formula; symmetry; system; functional; remark; volume [Å³ per atom]; experiment
BaZnGa2Cd; I-4m2; -; PBEsol; -; 22.8; -
FrKScAgCl6; F-43m; -; HSE06; -; 29.0; -
ordered KTa0.5Nb0.5O3; Cm; -; LDA; doubtful; 12.3; -
Sn6S2SeTe3; C2/m; -; PET-MAD-S 1.6 (machine-learned potential); -; 28.9; -
ScRu2P2; I4/mmm; -; r2SCAN; -; 14.7; -
YNaSn2S4; P2/m; -; r2SCAN; -; 23.6; -
Ga2TeSe; P-3m1; -; r2SCAN+D3(BJ); -; 27.4; -
C28H30O2S2; P-1; at 2 GPa; r2SCAN+D3(BJ); doubtful: the cell isn't fully relaxed; 8.2; C28H30O2S2 (P-1) at ambient pressure: volume 9.95 Å³/atom (293 K, diffraction)
ordered Mg2Cd0.5Hg0.5CuSe4; Pm; -; PBEsol; -; 25.0; -
VFe2Pd6; Fmmm; -1% uniaxial strain along [001]; r2SCAN; doubtful; 14.2; -
Hf2Al; Cmcm; -; r2SCAN; -; 20.0; -
ordered GaSe0.625S0.375; P3m1; ε_biax = +1% in the (0001) plane; PBEsol+D3(BJ); -; 22.5; -